Calculated properties

Formula & Space group & System & Functional & Remark & Result & expt. \\
\hline
zinc-blende InP & F-43m & -0.75% uniaxial strain along [110] & GLLB-SC & - & electron effective mass 0.08 m_e & unstrained InP (F-43m): electron mass = 0.077 m_e (conductivity) \\
kesterite-type Cu$_{2}$ZnSnS$_{4}$ & - & ε_[001] = -3%, uniaxial & PBEsol & - & energy relative to the unstrained cell 2.832 meV/atom; uniaxial stress, positive in tension -1.477 GPa & - \\
Sn$_{3}$CGe$_{2}$ & Cm, #8 & - & SCAN & - & density of states within about 0.4 eV of the Fermi level 0.152 states/eV per atom & - \\
3C-SiC & F$\bar{4}$3m, #216 & ε = +3% along [110], all other strain components zero & LDA (VWN) & - & hole mass (harmonic mean over directions) 0.495 m_e & unstrained SiC (3C, F-43m): hole mass = 0.45 m_e \\
GeWO$_{5}$ & Pmma, #51 & ε_[100] = +1.5%, uniaxial & PBE & doubtful & density of states within about 0.4 eV of the Fermi level 0.173 states/eV per atom & - \\
MgCu2O3 & P3m1 & - & PBEsol & - & volume 11.4 Å³/atom & MgCu2O3 (Pmmn): volume = 9.94 Å³/atom (diffraction) \\
Ga3AlN4 & P3m1 & +3% biaxial strain in the (0001) plane & PBEsol & - & volume 11.6 Å³/atom & - \\
K$_{3}$SbTe$_{4}$ & R3c, #161 & ε_[11$\bar{2}$0] = -0.8%, uniaxial & MACE-MPA-0 (machine-learned potential) & - & volume 41.7 Å³/atom & - \\